r²SCAN run on ThCr2Si2-type BaCo2As2 (No. 139) finished: theoretical band gap Eg = 0.00 eV; vs expt.: band gap 0 eV (metallic, no gap)
r2SCAN+rVV10 run on CsPOS2 (No. 71) finished: K0 = 12 GPa
r²SCAN run on body-centered tetragonal lithium nitridoborate finished: ΔEf = -0.96 eV per atom; vs expt.: Li3BN2 (phase not stated): formation enthalpy -534.5 kJ/mol (298 K, oxide melt solution calorimetry)
PBEsol+DMFT at 600 K run on Ba2Cu3O5 (No. 65) finished: percentage of magnetic-ion-derived states at the poorer edge of the DMFT gap Eg, reported as 0 if Eg is zero or set by a wide band = 0.00 %
r²SCAN run on Zr4CN3 (R-3m) finished: volumetric mass density = 7.05 g/cm3, decomposition energy (negative if stable) = 14 meV/atom, cohesion energy = 7.32 eV per atom, density of states at the Fermi level = 0.29 per eV per atom
r2SCAN+rVV10 run on Rh4Si3As (No. 6) finished: volumetric mass density = 8.38 g/cm3, decomposition energy (negative if stable) = 20 meV/atom, cohesion energy = 5.88 eV per atom, density of states at the Fermi level = 0.19 per eV per atom
G0W0 with the Bethe-Salpeter equation (from r2SCAN) run on ZrGe2O6 (No. 162) (remark: estimated for the indirect exciton, with the direct one at 5.38 eV) finished: theoretical optical gap E_opt from G_0W_0 plus the Bethe-Salpeter equation = 5.16 eV
r2SCAN+rVV10 run on As16S17 (P1), (103) surface finished: E_surf = 0.16 J m-2
r²SCAN run on NaSrNiH6 (F-43m) finished: volumetric mass density = 3.09 g/cm3, decomposition energy (negative if stable) = 12 meV/atom, cohesion energy = 2.77 eV per atom, density of states at the Fermi level = 0.16 per eV per atom
r²SCAN run on Fe2Pt (No. 227) finished: largest site-resolved magnetic moment = 2.90 μB, Js = 1.80 T, absolute value of the spin polarization at EF = 49 %, magnetic energy difference ΔE = E_other − EFM (lowest-energy other order) = 204 meV per magnetic atom
AFQMC on cohesion (with the RPA's size correction) run on Ba2OTe (No. 129) finished: E_coh (AFQMC) = 4.66 eV per atom, correlation share of E_coh = 34 %
r2SCAN+U run on Fe4Ti2O9 (No. 9) finished: theoretical direct band gap = 1.08 eV
HSE06 run on Ca3La(CN2)2F5 (No. 8) finished: theoretical band gap Eg = 5.49 eV
r2SCAN+rVV10 run on Pb7SnTe8 (No. 225) finished: elastic shear modulus = 28 GPa, Young's modulus E = 70 GPa
HSE06 run on ordered GeSe0.75S0.25 (No. 2) finished: theoretical direct band gap = 1.45 eV
r²SCAN run on V5Si3N (P63/mcm), (11-21) surface finished: E_surf = 2.46 J m-2
r²SCAN run on CaMn4Al8 (No. 139) finished: volumetric mass density = 3.81 g/cm3, decomposition energy (negative if stable) = 16 meV/atom, cohesion energy = 3.66 eV per atom, density of states at the Fermi level = 0.44 per eV per atom
DD-r2SCANH run on Al2Si2O7 (No. 15) finished: Eg^dir − Eg (DD-r2SCANH) = 0.00 eV
r²SCAN run on SrYSi4N7 (P63mc) finished: ΔEf = -1.47 eV per atom
r²SCAN run on CaSiAs2 (No. 122) finished: net spin moment = 0.00 μ_B/atom
r²SCAN run on TaFe (No. 166) finished: elastic shear modulus = 99 GPa, Young's modulus E = 254 GPa; vs expt.: Ta0.5Fe0.5 (alloy, R-3m): Young's modulus 271 GPa (nanoindentation)
r²SCAN run on Ir2O5 (No. 15) finished: K0 = 191 GPa
r²SCAN run on triclinic copper(II) tungstate finished: volumetric mass density = 7.74 g/cm3, decomposition energy (negative if stable) = 4 meV/atom, cohesion energy = 5.67 eV per atom; vs expt.: density 7.5 g/cm³ (298 K)
r²SCAN run on MnPt4 (Cmmm), (111) surface finished: E_surf = 2.08 J m-2